Calculated properties

1. HfTi2GeO8 (Cm), Bi substituting for Ti (5-fold site), 1 in 6: DD-r2SCANH (remark: doubtful) calculated widest gap near the Fermi level 1.923 eV
2. Y-Pd-Al compound Y5PdAl4 (P4/mmm), (110) facet, 5.0 Å thick film: r2SCAN+SOC (remark: doubtful: it includes the strain energy of another functional's geometry) surface energy 1.12 J/m2
3. W-Co-Ni compound WCo2Ni, (100) film, ~9 Å slab cut parallel to {110} of the tetragonal parent structure, with Ir occupying the outermost Co sites: GGA-PBEsol work function 5.17 eV
4. ordered InP0.5As0.5 (Pmm2), neutral antisite In on the P sublattice (In_P) (site 2 of 3), 32 atoms/cell: r²SCAN mean outward shift of the defect site's first shell of neighbours 0.175 Å, largest shift of a host atom 0.210 Å
5. TiMo3S5Se3 (Cm), As dopant on a Se site (As_Se) (site 2 of 3), 1 out of 6: HSE06 (remark: doubtful: it includes the strain energy of another functional's geometry) substitution energy 1.75 eV
6. Ba-Pt-Pd-Al compound BaPtPdAl2 (Cmme), Rb dopant on a Ba site (Rb_Ba), 1 out of 6: r²SCAN density of states within about 0.4 eV of the Fermi level 0.526 states/eV per atom
7. (100) red lead surface (Pbam), 10.2 Å thick film: HSE06 calculated band gap 2.38 eV; vs lab value: bulk Pb3O4 (P42/mbc): band gap = 2.1 eV (powder, optical)
8. calcium yttrium zirconium oxide CaY2ZrO6 (R3): LDA calculated widest gap near the Fermi level 4.479 eV, calculated gap between filled and empty levels 4.479 eV
9. ordered Ta0.25Nb0.75Pt3 (Fmm2): HSE06 calculated band gap 0.00 eV
10. Zr2VCo3 (P63/mmc): AM05 (remark: doubtful: it includes the strain energy of another functional's geometry) formation energy -0.36 eV/atom
11. ordered PtSe1.5Te0.5 (Pm), neutral Pt-site vacancy (V_Pt) (next to 4 Se and 2 Te), 24 atoms/cell: HSE06+D3(BJ) (remark: doubtful: the cell, or its vacuum, may be too small for this result) density of states within about 0.4 eV of the Fermi level 0.252 states/eV per atom
12. Zr3Ti2Ag (P4/mmm): PET-OMat-S (machine-learned potential) formation energy -0.03 eV/atom
13. In2Ga6As5Sb3 (P3m1), Ge dopant on a Sb site (Ge_Sb) (next to 1 Ga and 3 In), 1 out of 9: r²SCAN lattice constant a 4.162 Å, lattice constant c 27.89 Å, mean distance from the doped site to its 4 nearest neighbours 2.530 Å, change in volume per atom -1.218 %
14. Zr5C4N (C2/m): r²SCAN lattice constant a 5.747 Å, lattice constant b 3.318 Å, lattice constant c 13.66 Å
15. AgInP2Se6 (P-31c), sheet, 2L: r2SCAN+D3(BJ) cleavage energy 0.32 J/m2
16. Sc5RuNi2 (I4/mcm), neutral B interstitial, 32-atom cell: r²SCAN density of states within about 0.4 eV of the Fermi level 0.807 states/eV per atom